With SCAN, we obtain for TaMoSe2Te2 in P-6m2, No. 187 (biaxial ε∥ = +3.6%, (0001) plane) a calculated energy gap of 0.00 eV.
Calculations on CoAgNi2Ge4 in Pm, No. 6 with DFT-PBEsol yield a calculated energy gap of 0.00 eV.
Calculations on Y2MoN2O2 in P-6m2, No. 187 (under 2.5 GPa pressure) with DFT-HSE06 yield a calculated energy gap of 0.00 eV.
With DFT-r2SCAN, we obtain for WZn3 in Pm-3m, No. 221 a calculated energy gap of 0.00 eV.
With rev-vdW-DF2, we obtain for HfTiSe4 in R-3m (at 6 GPa) a calculated energy gap of 0.00 eV.
Calculations on MnFePd3Ni3 in P4mm (-1.5% biaxial strain in the (001) plane, other dimensions held) with DFT-PBE yield a calculated energy gap of 0.00 eV.
Calculations on AuLi3 in P4/mmm, No. 123 with optB88-vdW yield a calculated energy gap of 0.00 eV.
Calculations on AlB2N3 in Cm, No. 8 with HSE06@PBE yield a calculated energy gap of 4.40 eV.
With HSEsol, we obtain for a 2D sheet of SnS2 a calculated energy gap of 2.65 eV.
With PBE0@PBE, we obtain for SnSiO4 in I41/a a calculated energy gap of 4.20 eV.
Calculations on InAgO in P4/mmm with rev-vdW-DF2 yield a calculated energy gap of 0.00 eV.
Calculations on Ga2AlAs3 in Cm, No. 8 with PBE+SOC yield a calculated energy gap of 0.74 eV.
Calculations on CaTiO3 in P4mm, No. 99 (constrained to the SrTiO3 lattice) with HSE06+D3(BJ) yield a calculated energy gap of 3.58 eV. Experimentally, unstrained CaTiO3 (Pnma) has a band gap of 3.5 eV (approximate value).
With DFT-HSE06, we obtain for GaP in P63/mmc, No. 194 a calculated energy gap of 1.24 eV. In experiments on GaP (phase not stated), the band gap is 2.24 eV (indirect, approximate).
With DFT-PBE, we obtain for Pd3NiSi8 in Pmmm (on the lattice of Co3NiSi8) a calculated energy gap of 0.00 eV.
With DFT (LDA), we obtain for cubic perovskite SrHfO3 (under 9 GPa pressure) a calculated energy gap of 3.69 eV. As measured, SrHfO3 (cubic perovskite, Pm-3m) at ambient pressure has a band gap of 6.1 eV.
With DFT-HSE06, we obtain for MgZn3O4 in P-43m a calculated energy gap of 2.93 eV. As measured, MgZn3O4 (alloy, P63mc) has a band gap of 3.83 eV (film, optical absorption).
Calculations on ordered Ga0.625Al0.375As in P3m1, No. 156 (ordered P3m1 structure with 12% unlike-atom pairs) with DFT (LDA) yield a calculated energy gap of 0.39 eV.
With PBE+D3(BJ), we obtain for Ga2Al2AsP3 in Fmm2, No. 42 a calculated energy gap of 1.43 eV.
With DFT (LDA), we obtain for NbRh2 in P6422 (at 4.5 GPa) a calculated energy gap of 0.00 eV.
Calculations on NaAuF4 in I4/mcm with DFT-PBE yield a calculated energy gap of 2.07 eV.
Calculations on Li2O in Pn-3m, No. 224 with RPBE yield a calculated energy gap of 2.63 eV. Experimentally, Li2O (Fm-3m) has a band gap of 8.0 eV.
Calculations on Na4CuPdF8 in P-1, No. 2 (biaxially strained by +2.4% in the (001) plane, cell otherwise fixed) with DFT-HSE06 yield a calculated energy gap of 3.54 eV.
With DFT-HSE06, we obtain for SnSi2O6 in C222, No. 21 a calculated energy gap of 5.00 eV.